Computed values

In5P2As3 in Imm2, +1% biaxial strain in the (010) plane; PET-MAD-S 1.6 (machine-learned potential); strain energy 1.866 meV/atom; mean in-plane normal stress in the tension-positive convention 1.093 GPa
B1 calcium sulfide, uniaxial strain ε = +2% along [001]; GW (G0W0 from LDA); calculated energy band gap 4.29 eV [experiment: unstrained CaS (Fm-3m): band gap = 4.43 eV]
S<sub>6</sub>SnV<sub>2</sub>, nanosheet, using the SnPt<sub>2</sub>S<sub>6</sub> cell parameters; GGA-PBE; highest spin magnetic moment among all atomic sites 1.014 μ_B
YNb in Cm; PET-OMat-S (machine-learned potential); formation energy per atom 0.28 eV/atom
OS<sub>3</sub>Ti<sub>2</sub> in Amm2, No. 38, uniaxial strain ε = +1.6% along [010]; GGA-PBEsol; mean atomic volume 16.4 Å3/atom
CsInO<sub>6</sub>Ti<sub>2</sub> in I-42m, No. 121, at p = 4 GPa; PW91 (remark: doubtful); hole effective mass (harmonic mean over directions) 1.367 m_e
ordered Ga<sub>0.2</sub>Al<sub>0.8</sub>Sb in R3m, No. 160; PET-OMat-S (machine-learned potential); Hill-averaged shear modulus G<sub>H</sub> 28.09 GPa; VRH-averaged elastic modulus E 70.63 GPa; C11 90.74 GPa; C12 29.90 GPa; C13 24.52 GPa; C33 96.56 GPa
GaAl3O6 in R-3, -3% uniaxial strain along [0001]; GGA-PBEsol; unit cell dimension a 4.871 Å; cell parameter along the c axis 13.49 Å; mass density 4.434 g/cm³; average nearest-neighbor distance ⟨d<sub>NN</sub>⟩ 1.857 Å; d<sub>min</sub>(O–first shell) 1.835 Å; longest center-to-vertex distance in the O coordination polyhedron 2.021 Å
ZrSiN2O in Cc, on the lattice of GeSiN2O; rev-vdW-DF2; hole effective mass (harmonic mean over directions) 1.201 m_e
NiPtSi<sub>2</sub> in Pmc2<sub>1</sub>, No. 26, under biaxial strain of +2.4% in the (010) plane; CHGNet 0.3.0 (machine-learned potential); strain energy 5.733 meV/atom; mean in-plane normal stress in the tension-positive convention 2.714 GPa
HfZrCrN3 in P3m1; r2SCAN+rVV10 (remark: doubtful: it includes the strain energy of another functional's geometry); formation energy per atom -1.63 eV/atom
BaO<sub>6</sub>Ru<sub>2</sub>Sr in P4/mmm, No. 123; LDA; net spin moment 0.31 μ_B/atom
NbSi<sub>4</sub>TiW<sub>2</sub> in Pmm2, No. 25; SCAN (remark: doubtful: it includes the strain energy of another functional's geometry); formation energy per atom -0.18 eV/atom
GeP<sub>8</sub>Si<sub>4</sub>Sn in Pm, No. 6; PET-OMAD-S (machine-learned potential) (remark: without LO-TO splitting); highest optical phonon frequency at Γ 531 cm-1
wurtzite InN in P63mc, +0.75% biaxial strain in the (0001) plane; PBE+D3(BJ); strain energy 1.200 meV/atom; mean in-plane normal stress in the tension-positive convention 1.587 GPa
GeSeSn<sub>2</sub>Te<sub>2</sub> in P-3m1, No. 164; LDA (remark: doubtful); Hill-averaged shear modulus G<sub>H</sub> 37.20 GPa; VRH-averaged elastic modulus E 91.76 GPa; C11 105.0 GPa; C12 23.98 GPa; C13 43.12 GPa; C33 85.69 GPa